formula, space group, system, functional, remark, result, experiment
CoPdCuIn, "F-43m, #216", at 4 GPa, PBEsol, -, cell length a 6.051 Å; crystal density 10.30 g/cm³; average nearest-neighbour interatomic distance 2.620 Å; average Cu-site bond length (8 nearest neighbors) 2.620 Å, -
monoclinic BaBiO3, "C2/m, #12", -1% uniaxial strain along [010], r2SCAN, -, cell length a 10.66 Å; unit cell dimension b 6.089 Å; c lattice constant 6.231 Å; crystal density 7.939 g/cm³; average nearest-neighbour interatomic distance 2.257 Å; shortest center-to-vertex distance in the Bi coordination polyhedron 2.121 Å, "BaBiO3 (perovskite, C2/m): a = 4.354 Å (pseudo-cubic cell parameter of monoclinic crystal, powder x-ray diffraction, on the paper's own axes); unstrained BaBiO3 (orthorhombic): density 7.88 g/cm³"
Sr2Zr2Ni3O8, "I4/mmm, #139", -, MACE-MPA-0 (machine-learned potential), without LO-TO splitting, highest-frequency Γ mode without LO–TO splitting 530 cm^-1, -
TaNbO5, I4mm, at 8 GPa, GLLB-SC, -, calculated E_g (direct) 3.540 eV, -
TaZrCN, "P3m1, #156", +2.4% uniaxial strain along [1-100], PET-OMat-S (machine-learned potential), -, atomic volume 12.2 Å³/atom, -
SnBiBr, P3m1, -, PBE+D3(BJ), -, atomic volume 33.3 Å³/atom, -
SnAs2Se2Te2, -, sheet, rVV10, -, mean 2D Young's modulus 83.58 N/m, -
CsTe2O6, "R-3m, #166", -, MACE-MPA-0 (machine-learned potential), doubtful, incompressibility 108 GPa, -
CaCdF4, "R-3m, #166", +2.25% biaxial strain in the (10-10) plane, LDA, -, atomic volume 12.7 Å³/atom, -
AgGaOS, P3m1, -, MACE-MPA-0 (machine-learned potential), -, atomic volume 17.4 Å³/atom, -
TiSn2S6, P-3m1, +1.6% biaxial strain in the (0001) plane, PBE+D3(BJ), -, cell length a 3.635 Å; c lattice constant 16.96 Å; crystal density 4.085 g/cm³; average nearest-neighbour interatomic distance 2.540 Å; shortest center-to-vertex distance in the Sn coordination polyhedron 2.573 Å; longest Sn–neighbour distance in the first coordination sphere 2.574 Å, -
pyrochlore La2Ti2O7, Fd-3m, -1.5% uniaxial strain along [110], PET-OMAD-S (machine-learned potential), -, atomic volume 12.7 Å³/atom, unstrained La2Ti2O7 (P21): volume 12.65 Å³/atom (diffraction)
PbSnBi2, "R3m, #160", -, PBE+D3(BJ), -, atomic volume 42.9 Å³/atom, -
LaPd2Ge2, I4/mmm, +3% uniaxial strain along [100], SevenNet-0 (machine-learned potential), -, strain-induced change in total energy 3.825 meV/atom; longitudinal stress in uniaxial tension (+) or compression (−) 2.051 GPa, -
LuCoGa5, P4/mmm, "-3% uniaxial strain along [001], other dimensions held", LDA, -, calculated band-gap energy 0.00 eV, "unstrained LuCoGa5 (P4/mmm): band gap 0 eV (a metal, no gap)"
AlB2-type ZrB2, -, -, PBE, -, ρλ along the c-axis 24.43 10⁻¹⁶ Ω m², -
Na2LiAlH6, "Fm-3m, #225", "+2% uniaxial strain along [110], other dimensions held", HSE06@PBE, -, calculated band-gap energy 3.66 eV, -
Mg3Sb2, "P-3m1, #164", -, r2SCAN+D3(BJ), -, E_f -0.48 eV per atom, formation enthalpy -68 kcal/mol
Pb3SnRu2O9, P4/mmm, -, MACE-MPA-0 (machine-learned potential), -, lowest optical phonon frequency at Γ (imaginary shown as negative) -81.84 cm^-1, -
WZ InP, -, -, HSE06, -, calculated band-gap energy 1.28 eV, "InP (P63mc): band gap 1.42 eV (nanostructure, 300 K, photoluminescence)"
Pt, Fm-3m, -, PBE, -, "C44 61.75 GPa; isotropic Poisson ratio (VRH) 0.400; polycrystalline longitudinal elastic wave velocity v_l 3.937 km/s; speed of sound (shear waves, polycrystal) 1.607 km/s; Θ_D (elastic) 216.7 K", "C44 76.5 GPa (fcc), Poisson's ratio 0.39 (298 K, annealed), longitudinal speed of sound 3.96 km/s (298 K), transverse speed of sound 1730 m/s (293 K), Debye temperature 225 K (fcc, 298 K)"
HfGeCSi, "P3m1, #156", -, PET-OMAD-S (machine-learned potential), -, lowest optical phonon frequency at Γ (imaginary shown as negative) 107.2 cm^-1, -
ordered Hf0.5Zr0.5S1.5Se0.5, "P3m1, #156", +1% uniaxial strain along [0001], PBE+D3(BJ), -, atomic volume 22.5 Å³/atom, -
TaTi3Zn2Si2, "Cmme, #67", -, PET-MAD-S 1.6 (machine-learned potential), -, E_f -0.39 eV per atom, -